Formula  Symmetry  System  Functional  Calculated minimum direct band gap [eV]  measured
TlNO2  P3121  (10-10) face, 11.1 Å slab  HSE06  3.255  -
HgCd4STe4  R3m  (11-20) face, 9.0 Å slab  HISS  2.214  -
scheelite-type VScO4  I41/a  -  vdW-DF-cx  2.503  VScO4 (I41/amd): optical gap = 3.49 eV (77 K, lowest band of the luminescence excitation spectrum)
NbGaO4  I41md  -  HSEsol  3.421  -
Ti3Pt3Ge2Si  Imm2  -  r²SCAN+SOC  1.220  -
BSe  P-3m1  free-standing 2D crystal, thickness of 3 layers  LDA+SOC  2.790  -
Ag4SiO4  P42/n  -  HSE12s  2.437  -
ZrCuNaTe3  Pnma  (001) face, 16.3 Å slab  HSE06  0.822  -
Ag2BaTe2  Pnma  (010) face, 6.9 Å slab  HSE06  1.550  -
ZrLi2F6  P-31m  -  HISS  10.30  -
Ba2GeO2Te2  P21/m  (010) face, 6.4 Å slab  HSE06  2.986  -
PtSrO3  R-3  -  PBEsol  1.428  -
CsCdAs  P4/nmm  (100) surface, 11.5 Å film  HSE06  0.834  -
Ca2TeCl2  P-3m1  -  r²SCAN  3.660  -
HgCd2MgTe4  P3m1  (11-20) face, 9.2 Å slab  HSE06  2.229  -
ZnBaP  C2/m  (100) face, 11.4 Å slab  BEEF-vdW  0.651  -
SnGeS2Se2  P21/m  free-standing 2D crystal, thickness of 2 layers  rVV10  0.292  -
KGeF3  P21/m  (010) surface, 11.2 Å film  r²SCAN  4.785  -
Ba4CaF10  I4/m  (100) surface, 9.5 Å film  PBEsol  4.040  -
AuHS  Aem2  -  HSE12  3.441  -
HgRbF2Br  P21/m  (010) face, 7.3 Å slab  HSE12s  4.280  -
CsGeTaS5  P-1  -  HSE06  1.868  -
K2W2O7  P21/c  -  HSE12s  4.562  -
B-Ta2O5  C2/c  (001) face, 13.4 Å slab  SG4  2.809  bulk Ta2O5 (Amm2): band gap = 4.0 eV (powder, diffuse reflectance)